At the PBEsol+U level, a neutral Co-on-V antisite in CoV2O6 (space group C2/m) (27-atom cell) shows a total spin magnetic moment of the cell of 13 μB and a largest single-site spin moment (m_max) of 2.902 μB. According to GGA-PBEsol, cubic perovskite CsPbF₃ has a mean atomic volume of 22 A^3/atom. When it is measured, the volume is 21.77 Å³/atom (diffraction). At the TPSS level, a (101̄0) slab of BaCl₂ (space group P6̄2m) (20.8 Å thick) shows a theoretical energy band gap of 4.8 eV. According to GGA-PBE, a neutral Sr vacancy in Sr2RuNbO6 (space group I4/m) (30-atom cell) has a largest single-site spin moment (m_max) of 1.230 μB. According to PBEsol+D3(BJ), a 2D sheet of Bi₂TeSSe (remark: doubtful: the cell and its end members may not have kept one structure) has a ΔE_mix vs. isostructural 2D Bi₂Te₂Se and 2D Bi₂S₂Se of 36.05 meV atom⁻¹. According to GGA-PBE, a (112̄0) slab of GdInN₂ (space group R3̄m) (7.0 Å thick) has an avg. NN distance r_NN of 2.234 angstrom, a height difference between the highest and lowest nuclei in the film of 5.315 angstrom and a shortest interatomic contact of 2.181 angstrom. According to HSE06, a vanadium substitutional on Ti (site 1 of 2) in WTi₃O₈ (space group Cmmm) (1 out of 6) has a total spin magnetic moment of the cell of 5 μB and a largest single-site spin moment (m_max) of 1.572 μB. At the GGA-PBE level, a neutral vacant Zr site (Vac_Zr) (site 2 of 2) in Zr₂HfSiO₈ (space group Cmm2) (simulation box of 24 atoms) shows an average displacement of first-nearest-neighbor atoms away from the defect site of 0.148 angstrom and a largest host-atom relaxation distance of 0.214 angstrom. At the r²SCAN level, a neutral vacant Pb site (Vac_Pb) (next to 4 C) in Pb₄C₃Ge (space group P4̄m2) (32-atom cell, chemical potentials of the pure elements) shows a formation energy of 4.0 eV. According to GGA-PBEsol, a N substitutional on O (N_O) in β-BeO (dopant: N, 6.25%) has a lattice parameter along the a axis of 4.621 angstrom, a cell length c of 2.705 angstrom, an average distance from the dopant site to its 4 nearest neighbors of 1.701 angstrom and an atomic volume change ΔΩ/Ω_0 of 0.874 %. At the RPBE level, NbPS (space group C2/m) shows a theoretical energy band gap of 0.0 eV. Measurements on NbPS (Immm) find a band gap of 0 eV (a metal, no gap). At the GGA-PBE level, a neutral Te-on-S antisite in Sn3STe2 (space group P-3m1) (24-atom cell, from the pure elements) shows a formation energy of 0.4 eV. At the GGA-PBEsol level, the (11-20) surface of BAlNP (space group R3m) (9.5 Å film) shows an avg. NN distance r_NN of 1.715 angstrom, a height difference between the highest and lowest nuclei in the film of 8.404 angstrom and a shortest interatomic contact of 1.424 angstrom. According to GGA-PBE, ZrRe2 (space group P63/mmc) has a lattice parameter along the a axis of 5.295 angstrom, a cell length c of 8.673 angstrom, a density ρ of 14.62 g cm⁻³, an avg. NN distance r_NN of 2.760 angstrom and a shortest interatomic contact of 2.573 angstrom. Measurements on it find a = 5.267, c = 8.632 Å (MgZn2 type (C14)). According to GGA-PBE, a Ru substitutional on Co (Ru_Co) in D019 MoCo₃ (1 out of 18) has an energy of substitution of 0.2 eV. At the GGA-PBEsol level, Ag₆AsPS₆ (space group R3) (remark: doubtful: the cell and its end members may not have kept one structure) shows a ΔE_mix vs. R3c Ag₃AsS₃ and R3c Ag₃PS₃ of -0.528 meV atom⁻¹. At the GGA-PBEsol level, a neutral Sb-on-Li antisite (next to 3 In, 6 Li, 4 Na and 1 Sb) in Na2Li4InSb (space group R-3m) (32-atom cell, from the pure elements) (remark: doubtful) shows a formation energy of -0.3 eV. At the LDA level, a Ga substitutional on Si (Ga_Si) (site 3 of 10) in Ge₂Si₅ (space group R3m) (1 out of 30) (remark: doubtful: it includes the strain energy of another functional's geometry) shows an energy of substitution of 0.5 eV. At the GGA-PBEsol level, a (100) slab of Li₂MgZrO₄ (space group I4̄m2) (4.2 Å thick) shows a γ_surf of 0.9 J/m2. At the PBE+D3(BJ) level, a 2D sheet of W₂SSe₃ (space group P2₁/m) (2 layers thick) shows an IP of 5.2 eV. According to GGA-PBEsol, a neutral Nb vacancy (site 1 of 2) in LaScNb2O8 (space group I-4) (24-atom cell) has a theoretical max. energy gap near E_F of 1.939 eV and a theoretical gap between the highest occupied and lowest unoccupied levels of 0.000 eV. According to r²SCAN, a (0001) slab of alpha-Ga₂O₃ (9.0 Å thick) has an electron affinity of 3.5 eV. As measured, Ga2O3 (β) has an electron affinity of 4 eV (bulk). At the r²SCAN level, a (100) slab of TiVO₄ (space group I4̄m2) (7.5 Å thick) (remark: doubtful: it includes the strain energy of another functional's geometry) shows a γ_surf of 0.6 J/m2. According to GGA-PBE, a (112̄0) slab of SbAs (space group R3m) (6.1 Å thick) has an electron affinity of 4.4 eV. According to r2SCAN+D4, a (010) slab of monoclinic NaOH (space group P2₁/m) (10.1 Å thick) (remark: doubtful: it includes the strain energy of another functional's geometry) has a γ_surf of 0.6 J/m2. At the r2SCAN+D3(BJ) level, a (112̄0) slab of Al₃PAs₂ (space group P3m1) (4.0 Å thick) (remark: doubtful: it includes the strain energy of another functional's geometry) shows a γ_surf of 0.8 J/m2. At the HSE06 level, neutral Ge on the In site (Ge_In) (site 2 of 3) in GeIn₃SbSe₇ (space group P3m1) (simulation box of 36 atoms) (remark: doubtful) shows a total spin magnetic moment of the cell of 1 μB. According to RPBE, a neutral Cu interstitial defect (Cuᵢ) in Ge₂Si₃ (space group P1̄) (30-atom cell, Ge-rich growth conditions) (remark: doubtful: it includes the strain energy of another functional's geometry) has a formation energy of 1.8 eV. At the LDA level, Ga substituting for Zn in Cd3ZnS4 (space group P3m1) (under -2.4% of biaxial strain in the (0001) plane (on the ordered crystal's own axes), 1 in 4) shows an energy of substitution of 1.2 eV. At the GGA-PBEsol level, a Bi substitutional on Zn (Bi_Zn) (site 2 of 4) in MgZn₄SSe₄ (space group R3m) (1 out of 12) shows a total spin magnetic moment of the cell of 0.999 μB and a largest single-site spin moment (m_max) of 0.208 μB. At the HSE06@PBE level, a 2D sheet of InSb₃SeS₂Te₃ (remark: doubtful) shows an IP of 5.7 eV. At the GGA-PBEsol level, a (0001) film of Ti (about 12 Å thick, with Al for the outermost Ti) shows an electronic density of states near the Fermi level (within about 0.2 eV) of 0.727 states/eV per atom.